Simulation summary

compound, symmetry, system, method, volume per atom [Å^3/atom], measured
Ti2MoNi, P4/mmm, -, HSE06, 15, -
C4H5NO3, P212121, pressure: 4 GPa, SevenNet-0+D3(BJ) (machine-learned potential), 8, "C4H5NO3 (P212121) at ambient pressure: volume = 9.60 Å³/atom (295 K, diffraction)"
Na3Mn2BiO6, C2, -, r²SCAN, 12, -
MoFe4Au, F-43m, (001) in-plane biaxial strain of +1%, MACE-MPA-0 (machine-learned potential), 13, -
Ga2Al4Sb3As3, P3m1, -, PBEsol+D3(BJ), 25, -
Ba2AlNbO6, Fm-3m, -, HSE06, 13, -
CdZnTe2, P3m1, -, SevenNet-0 (machine-learned potential), 33, -
TbMnSb2, P4/nmm, (001) in-plane biaxial strain of +2.4%, PBEsol, 23, -
monoclinic CBr4, -, pressure: 6 GPa, rVV10, 23, CBr4 (C2/c) at ambient pressure: volume = 31.88 Å³/atom (diffraction)
Ag4Au4Al, Cm, (001) in-plane biaxial strain of +1%, r²SCAN, 17, -
Al3P2As, P3m1, -, GFN1-xTB (tight binding), 21, -
MnCo2InN, P4/mmm, +0.8% strain applied along the [001] axis, PBEsol, 11, -